Within PBEsol, Pt2Pd2Mg (Immm) (keeping the Pt2Pd2Zn lattice) (remark: without LO-TO splitting) is found to have a top zone-centre optical mode of 309 cm-1.
Within PBEsol, Ga4Al2N3As3 (P-4m2) is found to have a mean atomic volume of 16 Å^3/atom.
Within PET-OMat-S (machine-learned potential), Zr5Si (R32) (remark: without LO-TO splitting) is found to have a top zone-centre optical mode of 302 cm-1.
TiW3 (Immm) was studied in r²SCAN, where its DOS within ~0.2 eV of EF equals 0.720 states/eV per atom and its average vF equals 4.468 10⁵ m/s.
stannite Cu2HgGeTe4 was studied in HISS, where its calculated minimum vertical band gap equals 0.782 eV and its harmonic average of the effective mass of holes over crystal directions equals 0.154 mₑ.
Cu5Ge (C2/m) was studied in PBEsol, where its calculated band-gap energy equals 0.0 eV.
CuGe2As3 (Cc) was studied in LDA, where its calculated band-gap energy equals 0.0 eV.
Within PBEsol, Zn2Cd3SeS4 (Cm) is found to have a mean atomic volume of 23 Å^3/atom.
Within r²SCAN, BaCaIr2Ge6 (Amm2) is found to have a ΔEf of -0.5 eV atom⁻¹.
Within HSEsol, Sc2S2Se (Immm) is found to have a calculated band-gap energy of 2.1 eV.
PbSn2HgTe4 (P2/m) was studied in PBEsol, where its ΔEf equals -0.2 eV atom⁻¹.
BaCaZnTe3 (Cmcm) was studied in r²SCAN, where its longest Zn–X distance (X = first-shell neighbor) equals 2.772 Å.
Within AM05, Au2SrSnCl6 (R-3) is found to have a calculated band-gap energy of 2.3 eV.
Within PBEsol, HfTa2WC4 (Pmm2) is found to have a mean atomic volume of 11 Å^3/atom.
Within WC, rutile-type ZrO2 (P42/mnm) is found to have a calculated minimum vertical band gap of 3.561 eV. When ZrO2 (monoclinic, P21/c) is measured, the smallest direct gap is 5.3 eV (electron energy loss spectroscopy).
FeCo5Al3Si3 (Imm2) was studied in LDA (remark: doubtful: it includes the strain energy of another functional's geometry), where its excess enthalpy over a mechanical mixture of Fm-3m Co2AlSi and Fm-3m Fe2AlSi equals -4.145 meV atom⁻¹.
CuAu3In8 (Pm-3m) was studied in PBEsol, where its DOS within ~0.4 eV of EF equals 0.314 states/eV per atom and its maximum zone-centre phonon frequency ω_max of the modelled cell equals 165.5 cm-1.
Within PBEsol, Zr2S (P6_3/mmc) is found to have a minimum optical phonon frequency ω_min at the Γ point (imaginary modes negative) of 77.81 cm-1.
Ba2NiGe (R3m) was studied in r²SCAN, where its DOS within ~0.2 eV of EF equals 0.777 states/eV per atom, its average vF equals 2.641 10⁵ m/s, its isotropically averaged Drude plasma energy equals 2.365 eV, its in-plane Drude plasma frequency equals 2.679 eV, its ωp ∥ c equals 1.556 eV and its direction-averaged resistivity scaling figure of merit (ρ0λ) equals 39.05 10⁻¹⁶ Ω m².
HfNbC2 (R-3m) (+1% biaxial strain in the (11-20) plane) was studied in HSEsol, where its average vF equals 7.388 10⁵ m/s.
HgGa4Sb4S (R3m) (keeping the HgIn4Sb4S lattice) was studied in r²SCAN (remark: without LO-TO splitting), where its top zone-centre optical mode equals 286 cm-1.
BN (Fmm2) (+3% shear, axes [100] and [010]) was studied in GW (G0W0 from HSE06), where its calculated minimum vertical band gap equals 6.806 eV. Measurements on BN (hexagonal layered, P63/mmc) find a smallest direct gap of 6.36 eV (film, 300 K, photocurrent excitation spectroscopy).
SrPb4Se5 (Immm) was studied in PBEsol, where its mean atomic volume equals 29 Å^3/atom.
ZrPd3 (Pm-3m) (keeping the TiPd3 lattice) was studied in HSE06, where its minimum optical phonon frequency ω_min at the Γ point (imaginary modes negative) equals 159.8 cm-1.